DFT results

rhombohedral LiAg2BiCl6 (space group R3) was studied in PET-MAD-S 1.6 (machine-learned potential), where its cell volume per atom equals 24.5 A^3/atom. tetragonal Zr3Ta3In2 (space group I4mm) was studied in r2SCAN meta-GGA, where its cell volume per atom equals 20.6 A^3/atom. monoclinic DyIBr (space group P2_1/m) was studied in rVV10, where its cell volume per atom equals 36.4 A^3/atom. hexagonal Ba2TlPCl2 (space group P-6m2) was studied in rev-vdW-DF2, where its cell volume per atom equals 35.2 A^3/atom. Within DFT (PBEsol), monoclinic KO3I (space group P2_1/m) is found to have a cell volume per atom of 18.9 A^3/atom. Experimentally, KO3I (P1) has a volume of 17.76 Å³/atom (diffraction). orthorhombic Ba2ZnSn (space group Imm2) was studied in r2SCAN meta-GGA, where its cell volume per atom equals 33.8 A^3/atom. Within rMS-RPBEl, tetragonal Zr5PtFe4 (space group P4/mmm) (treated as non-magnetic) is found to have a cell volume per atom of 16.3 A^3/atom. Within SevenNet-l3i5 (machine-learned potential), tetragonal MnGaGe (space group P4/nmm) (under biaxial strain of +1% in the (001) plane) is found to have a cell volume per atom of 15.5 A^3/atom.